Simulation summary

Task: estimate the r2SCAN meta-GGA result for OsN2 in Pnnm, orthorhombic.
Answer: mean atomic volume 9.1 Å3/atom

Task: estimate the r2SCAN meta-GGA result for Mo3VSi4 in Pmmm, orthorhombic.
Answer: ρ 6.762 g/cm3, mean distance to the closest neighbouring atom 2.503 angstrom, a-axis lattice constant 3.269 angstrom, cell parameter along the b axis 4.439 angstrom, lattice parameter c 7.635 angstrom and average distance from the Mo site to its 12 nearest neighbors 2.737 angstrom

Q: What does r2SCAN meta-GGA give for Rb3SbTe3 in R3m, rhombohedral (remark: without LO-TO splitting)?
A: The ω_max(Γ) is 169 cm-1.

Q: What does BEEF-vdW give for Cu4Mg2SiGeS8 in Pm, monoclinic?
A: The electron effective mass is 0.30 m_e.

Task: estimate the BEEF-vdW result for In2GaAl3As6 in C222, orthorhombic (remark: doubtful: it includes the strain energy of another functional's geometry).
Answer: E_f -0.35 eV/atom

Task: estimate the r2SCAN meta-GGA result for LuCuGe in P6_3/mmc, hexagonal (remark: without LO-TO splitting).
Answer: ω_max(Γ) 253 cm-1

Q: What does HSE06 hybrid DFT give for Ta5Ru in C2/m?
A: The E_f is -0.29 eV/atom.

Q: What does PET-OMAD-S (machine-learned potential) give for Be6Te5O in P31m, trigonal?
A: The incompressibility is 69 GPa.

Task: estimate the optB88-vdW result for VNi3Se4 in P-43m (remark: without LO-TO splitting).
Answer: ω_max(Γ) 319 cm-1

Q: What does CHGNet 0.3.0 (machine-learned potential) give for TaMo5 in P2/m, monoclinic (-2% strain applied along the [100] axis)?
A: The minimum optical phonon frequency ω_min at the Γ point (imaginary modes negative) is 50.56 cm-1.

Q: What does DFT (PBEsol) give for Ru4Zn3NiP4 in P-43m?
A: The isotropic shear modulus μ (Hill approximation) is 46.30 GPa, the VRH-averaged elastic modulus E is 128.6 GPa, the elastic stiffness coefficient c11 is 260.0 GPa, the elastic stiffness coefficient c12 is 160.4 GPa, the elastic stiffness coefficient c44 is 44.09 GPa and the ν_VRH is 0.389.

Task: estimate the mBEEF result for NbMo3 in Immm.
Answer: electronic density of states near the Fermi level (within about 0.2 eV) 0.490 states/eV per atom and average electron speed at the Fermi level 7.347 10⁵ m/s

Task: estimate the TPSS result for TiPtSi in F-43m, cubic (4 GPa).
Answer: computed band gap 0.98 eV

Task: estimate the DFT-LDA result for Cr2NiPtN in P4/mmm, tetragonal (remark: doubtful: it includes the strain energy of another functional's geometry).
Answer: excess enthalpy over a mechanical mixture of Pm-3m Ni3PtN and Pm-3m Cr3PtN 121.0 meV per atom

Task: estimate the N12 result for InGaP2 in Cmmm, orthorhombic (remark: without LO-TO splitting).
Answer: ω_max(Γ) 387 cm-1
Experimentally, InGaP2 (alloy, F-43m) has a highest zone-centre phonon of 372 cm⁻¹ (infrared transmission).

Q: What does DFT (PBEsol) give for Ga2BP3 in Cmc2_1, orthorhombic (-0.75% strain applied along the [010] axis) (remark: without LO-TO splitting)?
A: The ω_max(Γ) is 708 cm-1.

Q: What does DFT (PBEsol) give for LuWN3 in R3c, rhombohedral?
A: The E_f is -1.05 eV/atom.

Q: What does DFT (PBEsol) give for Na2InBiCl6 in R3, rhombohedral?
A: The incompressibility is 18 GPa.

Q: What does PBEsol+SOC give for MgTiAu2Si2 in P-6m2?
A: The magnetic moment per atom is 0.03 Bohr magnetons per atom.

Task: estimate the SevenNet-l3i5 (machine-learned potential) result for Ba2Al2O5 in C2/m, monoclinic (remark: without LO-TO splitting).
Answer: ω_max(Γ) 705 cm-1

Q: What does r2SCAN meta-GGA give for BaYTe2F in P4/mmm, tetragonal?
A: The mean atomic volume is 31.9 Å3/atom.

Task: estimate the DFT (PBEsol) result for GaB2NP2 in P3m1, trigonal.
Answer: elastic stiffness coefficient c13 55.14 GPa, elastic stiffness coefficient c33 405.5 GPa, elastic stiffness coefficient c44 108.2 GPa, ν_VRH 0.186, theoretical Vickers hardness (H_v, empirical model) 20.00 GPa and longitudinal sound speed in the polycrystalline material 9.312 km/s

Q: What does vdW-DF-cx give for AgYTe2 in R3m?
A: The incompressibility is 33 GPa.

Task: estimate the DFT (PBEsol) result for BaMg2Cu2 in I4/mmm, tetragonal (+0.75% strain applied along the [001] axis) (remark: without LO-TO splitting).
Answer: ω_max(Γ) 250 cm-1